compound & space group & case & theory & result & experimental value \\
\hline
Ta2PdS6 & - & sheet & r²SCAN & electron work function 5.5 eV & - \\
CdZnSe2 & Cm & - & rev-vdW-DF2+U & computed energy band gap 0.8 eV & CdZnSe2 (alloy, F-43m): band gap 2.1 eV (experimental value quoted from Adachi's 2009 compilation) \\